Benchmark for SiC2N6H12F6 (C2/m)

Volume. In the lab it is 9.50 Å³/atom (293 K, diffraction). Calculations give 9.04 Å³/atom with r²SCAN+D4 and 8.88 Å³/atom with r²SCAN+rVV10.